Computed values

[DFT (LDA)] LiAlSe₂ (lithium aluminum selenide) (I4̄2d, tetragonal), uniaxial strain ε = -2.4% along [100]: calculated smallest direct gap = 2.841 eV [observed: unstrained LiAlSe2 (Pna21): band gap 3.6 eV (powder, optical band gap)]